Calculated properties

Within MS0, PdBaSiGe2 in I4mm, tetragonal (+3% biaxial strain parallel to (100)) is found to have a volume of 21.4 Å³ per atom.
As measured, V2O5 (Pmmn) at ambient pressure has a volume of 12.80 Å³/atom (292 K, diffraction). Within LDA, V2O5 in P-1, triclinic (at a pressure of 6 GPa) is found to have a volume of 11.1 Å³ per atom.